Calculations on Cd₃S₂Se (Immm) (P = 1 GPa) with MS-B86bl yield a V/N of 21 Å3/atom.
Calculations on omega-phase zirconium with DFT (LDA) yield a V/N of 22 Å3/atom. Measurements on Zr (Im-3m) find a volume of 23.72 Å³/atom (diffraction).
With BLYP, we obtain for KYTe₂ (R3m) a V/N of 39 Å3/atom.
Calculations on AgHfNbO₅ (C2/c) with DFT-r2SCAN yield a V/N of 16 Å3/atom.
With TM, we obtain for NaRa2O6Br (Fm-3m) a V/N of 14 Å3/atom.
Calculations on Rb4SnPbAs4 (I222) with PET-OMat-S (machine-learned potential) yield a V/N of 39 Å3/atom.
Calculations on LaAuZn₂Si (Imm2) with DFT-PBEsol yield a V/N of 19 Å3/atom.
With HSEsol, we obtain for Ti (P6/mmm) (-0.75% uniaxial strain along [0001]) a V/N of 16 Å3/atom. Measurements on unstrained Ti (P63/mmc) find a volume of 17.64 Å³/atom (diffraction).
With DFT-r2SCAN, we obtain for Na₄GaBr₅ (I4/m) a V/N of 27 Å3/atom.
Calculations on Ca6Al2O (C2/m) with MACE-MPA-0 (machine-learned potential) yield a V/N of 27 Å3/atom.
Calculations on LaYO₄ (P1) with DFT-r2SCAN yield a V/N of 14 Å3/atom.
Calculations on Be2SSe (P-4m2) (at 8 GPa) with DFT (LDA) yield a V/N of 14 Å3/atom.
With DFT-HSE06, we obtain for Ti₂WAl₃ (R-3m) a V/N of 16 Å3/atom.
Calculations on Cu₂Ag (P-3m1) with MS-PBEl yield a V/N of 13 Å3/atom.
With DFT (LDA), we obtain for WMoS3Se (P3m1) (+2.4% uniaxial strain along [0001]) a V/N of 18 Å3/atom.
With GAM, we obtain for ordered Sn₀.₅Ge₀.₅ (R-3m) (biaxially strained by +1% in the (0001) plane) a V/N of 33 Å3/atom.